We ran HSE06 on SrBiO2I (space group Cmcm) and found that its computed minimum vertical gap between the valence and conduction bands is 4.28 eV. When NaO6VW (space group P-1, #2) is calculated with HSE06, the computed minimum vertical gap between the valence and conduction bands is 4.37 eV. We ran HSE06 on CaGa2Se4 (space group I-4, #82) and found that its computed minimum vertical gap between the valence and conduction bands is 3.24 eV. When As4K4Ra2Sn (space group P61, #169) is calculated with HSE06, the computed minimum vertical gap between the valence and conduction bands is 1.09 eV. When Li2O6SnTe (space group Pnn2, #34) is calculated with r2SCAN, the computed minimum vertical gap between the valence and conduction bands is 3.09 eV. Experiment gives it a band gap of 4.0 eV. We ran HSEsol on Cs2NaP7 (space group P1) and found that its computed minimum vertical gap between the valence and conduction bands is 2.94 eV, its density ρ is 2.43 g/cm^3 and its signed distance to the hull of all other phases (positive above) is 43 meV atom⁻¹. We ran HSE06 on H5IrMg2 (space group P4/nmm, #129) and found that its computed minimum vertical gap between the valence and conduction bands is 2.70 eV. When Ag2BiCs (space group I41/amd, #141) is calculated with HSE06, the computed minimum vertical gap between the valence and conduction bands is 0.24 eV. When Li2O4SiZn (space group Cmc21, #36) is calculated with HSE06, the computed minimum vertical gap between the valence and conduction bands is 5.90 eV. When LiN2Re (space group P63/mmc, #194) is calculated with r2SCAN, the computed minimum vertical gap between the valence and conduction bands is 2.45 eV. We ran HSEsol on chalcopyrite CdP2Si and found that its computed minimum vertical gap between the valence and conduction bands is 1.90 eV, its density ρ is 4.05 g/cm^3 and its signed distance to the hull of all other phases (positive above) is -113 meV atom⁻¹. In experiments on it, the smallest direct gap is 2.71 eV (300 K, reflectance spectra) and the density is 4 g/cm³ (chalcopyrite). When LaPdSb (space group F-43m, #216) is calculated with HSE06, the computed minimum vertical gap between the valence and conduction bands is 1.34 eV. We ran HSE06 on Tl2CuAu3Se3 (space group P2/c) and found that its computed minimum vertical gap between the valence and conduction bands is 1.53 eV. When AuTeBr7 (space group P-1) is calculated with r2SCAN+rVV10, the computed minimum vertical gap between the valence and conduction bands is 1.38 eV. When AgBaF4 (space group I4/mcm, #140) is calculated with HSE06, the computed minimum vertical gap between the valence and conduction bands is 3.19 eV. When beta-BiFeO3 (space group Pnma, #62) is calculated with HSE06, the computed minimum vertical gap between the valence and conduction bands is 2.97 eV, the density ρ is 8.73 g/cm^3 and the signed distance to the hull of all other phases (positive above) is 55 meV atom⁻¹. Measurements on BiFeO3 (R3c) find a density of 8.31 g/cm³ (polycrystal, pycnometer).